DFT results

Ti2Ag intermetallic [I4/mmm], -2% uniaxial strain parallel to [100] / HSE06 / theoretical bandgap 0.00 eV
cobalt boride CoB [Cmcm] / r2SCAN+rVV10 / DOS near E_F (about ±0.2 eV) 0.320 states/eV per atom / mean Fermi speed 3.339 10⁵ m/s
LiScBaSSe2 [Cmcm] / PBEsol / theoretical bandgap 1.04 eV
Zn2Cd4Se3STe2 [C2] / r2SCAN / heat of formation -0.70 eV atom⁻¹
cesium gold zinc telluride CsAuZnTe2 [Cmme] / PBEsol / average high-frequency dielectric constant 6.978 / mean long-wavelength refractive index 2.642
wolframite-type ScNbO4 [P2/c], +3% biaxial strain in the (001) plane, other dimensions held / r2SCAN-L / theoretical bandgap 3.42 eV [observed: ScNbO4 (P2/c): optical gap = 4.8 eV (from a fit with excitons, not a Tauc plot, at room temperature, by diffuse reflectance, on a powder)]
barium radium fluoride BaRa3F8 [Pm-3m] / r2SCAN / CBM effective mass 0.46 mₑ
In6Te5S [Cm] / PET-OMAD-S+D3(BJ) (machine-learned potential) / modulus of rigidity (Hill average) 13.65 GPa / Hill Young's modulus E_H 35.35 GPa / maximum zone-centre vibrational frequency of the computational cell 267.0 1/cm / ΔH_mix relative to InTe (R-3m) and InS (R-3m) 9.987 meV atom⁻¹ / Poisson's ratio (Voigt–Reuss–Hill average) 0.295
Au3Al intermetallic [P-6m2] / MACE-MPA-0 (machine-learned potential) / heat of formation -0.19 eV atom⁻¹
anti-ThCr2Si2-type BiGd2O2, (001) in-plane biaxial strain of +1% / PBEsol / DOS near E_F (about ±0.2 eV) 0.142 states/eV per atom / spin polarization near the Fermi level -10.13 % / maximum local spin moment 6.833 Bohr magnetons / strain energy per atom 2.131 meV atom⁻¹ / mean biaxial stress (tension positive) 1.661 GPa
LiAg [R-3m] / r2SCAN+D3(BJ)-ATM+SOC / DOS near E_F (about ±0.2 eV) 0.306 states/eV per atom / mean Fermi speed 10.82 10⁵ m/s
SrPtGe3 [I4mm] / r2SCAN+rVV10 / DOS near E_F (about ±0.2 eV) 0.309 states/eV per atom
BaSrAgBi intermetallic [F-43m] / HISS (remark: doubtful: the gap is so narrow that the bands may be inverted) / CBM effective mass 0.13 mₑ
Pd3Si [Pm-3m] / HSE06 / average volume per atom 14.1 A^3/atom
ZrWFe2 intermetallic [P4/mmm] / rMS-RPBEl / DOS near E_F (about ±0.2 eV) 0.681 states/eV per atom / mean Fermi speed 3.517 10⁵ m/s / spin polarization near the Fermi level 53.99 % / maximum local spin moment 1.392 Bohr magnetons
Zn3MgSe3Te [P3m1], (11-20) in-plane biaxial strain of -1% / r2SCAN / frequency of the lowest Γ-point optical mode (negative values denote imaginary frequencies) 39.11 1/cm